Calculated properties

formula & symmetry & case & functional & remark & result & experiment \\
\hline
SrIr2Sn2 & P4/nmm & - & r2SCAN+rVV10 & - & G 36 GPa; Young's modulus E 99 GPa & - \\
orthorhombic triiron boride & - & - & G0W0@PBEsol & - & τ_e at 2 eV (G₀W₀, PBEsol starting point) 3.0 fs; hot-electron inelastic scattering length at 2 eV by G0W0 starting from PBEsol 0.6 nm; hot-electron inelastic scattering length at 5 eV by G0W0 starting from PBEsol 0.4 nm; G0W0/PBEsol hot-hole lifetime at 2 eV 3.1 fs; PBEsol+G₀W₀ inelastic mean free path (IMFP) of 2 eV holes 0.3 nm; λ_maj/λ_min for 2 eV electrons (G0W0/PBEsol) 11.42 & - \\
CaIn5O8 & R-3m & (01-15) facet & r2SCAN & perhaps lowered by a distortion & surface energy σ 0.81 J/m^2 & - \\
BaCd2O3 & Imm2 & - & ensemble Monte Carlo (on r2SCAN's valleys corrected by HSE06) & - & peak electron drift velocity 1.95 10⁷ cm/s; electric field to reach 90% of the maximum electron drift velocity 220 kV/cm; MC-simulated electron mobility μ_n along the applied field 140 cm²/Vs; mean electron energy ⟨E⟩ (F = 300 kV/cm) 0.598 eV; transient electron drift velocity averaged over the initial 50 nm at 300 kV/cm 2.08 10⁷ cm/s; electron drift velocity at 300 kV/cm 1.94 10⁷ cm/s & - \\
half-Heusler NbCoSn & - & - & Boltzmann equation in r2SCAN & - & off-diagonal share of the lattice thermal conductivity at 300 K from r2SCAN Boltzmann transport 0.53 %; lattice thermal conductivity anisotropy ratio κ_max/κ_min at 300 K (BTE, r2SCAN) 1.00; worst-direction phonon thermal conductivity k_ph at 300 K (Boltzmann transport, r2SCAN) 22.62 W/(m K); r2SCAN average phonon linewidth-to-frequency ratio at 300 K 0.6 %; average κ_L (r2SCAN, 300 K) 22.62 W/(m K) & thermal conductivity 9.8 W/(m K) (polycrystal, 323 K, less the electrons' part, laser flash) \\
HfV2O7 & Pa-3 & (100) surface & r2SCAN & - & VBM depth below vacuum 8.81 eV & - \\
GaAl4Sb5 & I-4 & (100) surface & r2SCAN & - & surface energy σ 0.72 J/m^2 & - \\
Be2Sn2As3P & C2 & - & full matrix elements in PBEsol, on HSE06's bands & - & electron mobility μ_e (full matrix elements) 320 cm²/Vs; μ_h from full matrix elements 860 cm²/Vs & - \\
Zn5Te4S & Imm2 & - & r2SCAN's bands fitted to HSE06's (with spin-orbit coupling) & - & band gap used in the calculation (HSE06 with spin-orbit coupling) 1.81 eV & - \\
Cu3Mn3Te8 & R-3m & - & r2SCAN & - & density 6.47 g/cm^3; energy relative to competing phases 35 meV/atom; cohesive energy E_c 3.09 eV/atom; N(E_F) 0.57 per eV per atom & - \\
alpha-copper(II) orthovanadate & - & - & HSE06 & relaxed again to a b axis 7% longer than its try's & ν of the strongest IR band at the HSE06 level 711 cm-1; integrated molar absorption coefficient of the strongest IR line at the HSE06 level 3186 km/mol per formula unit; volume-normalized sum of all IR mode intensities calculated with HSE06 65.08 km/mol per Å³; fraction of the total IR intensity in the strongest line (HSE06) 30 %; frequency of the highest optical mode at Γ calculated with the HSE06 hybrid functional, neglecting LO–TO splitting 941 cm-1 & - \\
CuFeO3 & Cmmm & - & r2SCAN+U & - & net magnetic moment μ 0.00 μB per atom & - \\
MgZrN2 & I41/amd & - & PBEsol, with HSE06's band energies & - & momentum relaxation time τ_m for holes 60 fs; hole mobility μ_h along the tetragonal, trigonal or hexagonal c axis 120 cm²/Vs; full-matrix-element hole mobility along the axis where it is largest 160 cm²/Vs; absolute value of the Seebeck coefficient S at p = 10¹⁸ cm⁻³ (p-type, same model) 460 μV K⁻¹; hole density-of-states effective mass (HSE06 bands) 0.99 m_0; μ_n in the basal plane of a hexagonal, trigonal or tetragonal structure 700 cm²/Vs & - \\
Al2Si2O7 & C2/c & - & r2SCAN & - & computed VBM–CBM gap 6.07 eV & - \\
A15 trichromium silicide & - & (321) facet & r2SCAN & - & surface energy σ 2.47 J/m^2 & - \\
Bi2Sb2Te3Se3 & R3m & - & phonons at Γ and the response to a field (r2SCAN+rVV10) & - & static dielectric constant ε_s (AMSET input) 80.0; effective polar-optical-phonon (POP) energy 19 meV & - \\
HfCu & P4/nmm & - & r2SCAN, from the optical spectrum & - & intraband plasma energy ħω_p 4.88 eV & - \\
Y2Cu17 & R-3m & - & r2SCAN & - & ΔE_f -0.11 eV/atom & - \\
TaWB & Cmcm & (041) surface & r2SCAN & - & work function φ 5.06 eV & - \\
SrCu2Si2 & I4/mmm & - & PBEsol & - & net magnetic moment μ 0.00 μB per atom & - \\
Bi2Ga4O9 & Pbam & - & r2SCANh & without LO-TO splitting & ω_max(Γ) 878 cm-1 & highest zone-centre phonon 851 cm⁻¹ (powder, FTIR absorption peak) \\
Ag2CdSiTe3Se & P1 & - & r2SCAN+rVV10 & - & density 5.76 g/cm^3; energy relative to competing phases 33 meV/atom; cohesive energy E_c 3.08 eV/atom & - \\
Na4Tl & I4/m & - & r2SCAN & the magnetic order is undecided & net magnetic moment μ 0.05 μB per atom & - \\
Sc6MoO12 & R-3 & - & r2SCAN & - & mean atomic volume 11.3 Å^3/atom & - \\
Rb3ThF7 & Cm & - & G0W0@r2SCAN & - & computed difference between the direct and fundamental G0W0 band gaps without excitonic effects 0.02 eV & - \\
YAg3O4 & Pm-3n & - & r2SCAN, with independent particles & - & thin-film extinction coefficient (k) at λ = 248 nm 1.31; film n at 248 nm 2.16 & - \\
Ti2S & Pnnm & - & r2SCAN, from the optical spectrum & - & intraband plasma energy ħω_p 2.23 eV & - \\
MgNi2-type ZrFe2 & - & - & r2SCAN & - & mean atomic volume 15.0 Å^3/atom & ZrFe2 (Fd-3m): volume 14.83 Å³/atom (diffraction) \\
Ta2Fe3Ge & P6_3/mmc & (0001) facet & r2SCAN & - & surface energy σ 2.65 J/m^2 & - \\
enargite-type copper(I) tetrathiophosphate & - & - & r2SCAN+D4 & - & net magnetic moment μ 0.00 μB per atom & - \\
Sc6Se2S3 & C2/m & - & PBEsol & - & bulk modulus K 88 GPa & - \\
PuPb2 & I4_1/amd & - & r2SCAN & - & ΔE_f -0.38 eV/atom & - \\